Computed values

| Crystal | Symmetry | System | lab value | Method | Remark | Result |
|---|---|---|---|---|---|---|
| Ba$_2$LaTaSe$_6$ | R-3, rhombohedral | - | - | r²SCAN+D3(BJ) | doubtful | mean electronic relative permittivity 8.887; long-wavelength refractive index (mean over directions) 2.981 |
| CdZn$_2$SSe$_2$ | Cm, monoclinic | - | - | MGGAC | - | hole mass (harmonic mean over directions) 0.425 m_e |
| GeS | P3m1 | +2% biaxial strain in the (0001) plane | unstrained GeS (Pnma): smallest direct gap 1.6 eV (single crystal, room-temperature absorption) | hybrid DFT (HSE06) | - | calculated smallest direct gap 2.022 eV |
| Zr$_7$NbPd$_2$ | Amm2, orthorhombic | - | - | DFT (r2SCAN) | - | volume 20.6 Å³ per atom |